Simulation summary

Compound	Space group	Theory	Volume per atom [Å³ per atom]	observed
CaSnO3	Pnma	rigid-ion Morse (force field)	12.3	volume = 12.42 Å³/atom (diffraction)